DFT results

formula & symmetry & system & measured & theory & remark & result \\
\hline
C15b MgLuNi$_{4}$ & - & - & - & DFT (PBEsol) & - & atomic volume 13 Å³/atom \\
LiLa$_{2}$O$_{3}$H & Immm & [100]–[010] shear strain: +3% & - & MS-PBEl & - & orientationally averaged effective hole mass (harmonic average) 0.974 m₀ \\
NbOBrI2 & C2/m & - & - & r2SCAN+D3(BJ) & - & orientationally averaged effective hole mass (harmonic average) 1.092 m₀ \\
CdSnAs2 & Pmm2 & - & - & HSE06 hybrid DFT & doubtful: it includes the strain energy of another functional's geometry & E − E(I$\bar{4}$2d ordering) 25.59 meV atom⁻¹ \\
rhombohedral indium sesquioxide & - & -1.5% uniaxial strain parallel to [1$\bar{1}$00] & unstrained In2O3 (Ia-3): band gap 2.7 eV & DSH & - & theoretical minimum direct band gap 3.540 eV \\
tr3-calcium disilicide & - & - & - & r2SCAN meta-GGA & - & bulk modulus 67 GPa \\
Zr2Sn & P63/mmc & - & - & PET-MAD-S 1.6 (machine-learned potential) & - & elastic Debye temperature θ$_{D}$ 311.5 K \\
HfZr$_{2}$NbS$_{8}$ & I4/mmm & - & - & DFT (PBEsol) & - & N(E) within ~0.4 eV of E$_{F}$ 0.566 states/eV per atom \\
GeTa4C4Sn & I-4 & - & - & PET-OMat-S (machine-learned potential) & without LO-TO splitting & top zone-centre optical mode 677 1/cm \\
Ta$_{3}$Ir$_{2}$ & P4/mmm & - & - & PET-OMAD-S (machine-learned potential) & - & polycrystalline shear modulus in the Voigt-Reuss-Hill approximation 69.28 GPa; polycrystalline Young's modulus (Hill) 190.1 GPa; second-order elastic constant C$_{11}$ 392.5 GPa; second-order elastic constant C$_{12}$ 134.6 GPa; second-order elastic constant C$_{13}$ 202.8 GPa; second-order elastic constant C$_{33}$ 369.1 GPa \\
Ti2SiWC4 & P3m1 & - & - & HSE06 hybrid DFT & - & min. optical phonon freq. at Γ (imag. as negative) 73.40 1/cm \\
Au$_{2}$CuGe$_{4}$ & R$\bar{3}$m & - & - & HISS & - & atomic volume 19 Å³/atom \\
Ru3Mo2C2N3 & R3m & at 16 GPa & - & DFT-LDA & doubtful: the average over energy may be far from the value at the Fermi level itself, and can even change the other way & N(E) within ~0.2 eV of E$_{F}$ 0.484 states/eV per atom \\
LiAuBr$_{2}$ & R$\bar{3}$m & - & - & r2SCAN meta-GGA & - & CBM effective mass 0.43 m₀ \\
CaZrSeO$_{6}$ & P312 & (11$\bar{2}$0) in-plane biaxial strain of -1.6% & - & HSE06 hybrid DFT & - & theoretical band gap E$_{g}$ 4.0 eV \\
Pt$_{4}$In$_{3}$Tl & Fmmm & - & - & DFT-LDA & doubtful: it includes the strain energy of another functional's geometry & enthalpy of formation -0.3 eV per atom \\
Pb2AlTaO6 & P4/mmm & on the lattice of Pb2FeTaO6 & - & evGW@r2SCAN & - & strong-absorption edge at α = 10 × 10⁴ cm⁻¹ 4.917 eV; power reflection coefficient at 589 nm 16.09 %; refractive index at 589 nm 2.340; k (589 nm) 0.000; refractive index at 193 nm 3.299; k (193 nm) 1.726 \\
TaSi$_{3}$C$_{4}$ & Amm2 & - & - & TM & - & N(E) within ~0.2 eV of E$_{F}$ 0.261 states/eV per atom \\
SrNiCuSi & P6$_{3}$mc & +1.6% strain along [11$\bar{2}$0], no Poisson relaxation & - & v2-sregTM & - & N(E) within ~0.2 eV of E$_{F}$ 0.459 states/eV per atom \\
Ag$_{3}$Cu$_{2}$NiBi$_{2}$ & R3m & - & - & DFT-LDA & - & atomic volume 17 Å³/atom \\
Ni$_{7}$Pt$_{2}$ & P$\bar{6}$2m & - & - & EAM (force field) & without LO-TO splitting & top zone-centre optical mode 295 1/cm \\
A15 V3Ge & Pm-3n & +5.4% shear strain between [110] and [001] & unstrained V3Ge (Pm-3n): band gap 0 eV (a metal, no gap) & rMS-RPBEl & - & theoretical band gap E$_{g}$ 0.0 eV \\
BaIr$_{2}$Ga$_{5}$ & Immm & - & - & MACE-MPA-0 (machine-learned potential) & - & polycrystalline shear modulus in the Voigt-Reuss-Hill approximation 28.76 GPa; polycrystalline Young's modulus (Hill) 69.90 GPa; Poisson's ratio (Hill) 0.215; longitudinal sound velocity v$_{l}$ (polycrystalline) 3.033 km/s; transverse acoustic velocity v$_{T}$ in polycrystalline form 1.827 km/s; elastic Debye temperature θ$_{D}$ 218.1 K \\
Cd$_{2}$SnS$_{3}$ & Immm & - & - & AM05 & - & N(E) within ~0.4 eV of E$_{F}$ 0.118 states/eV per atom \\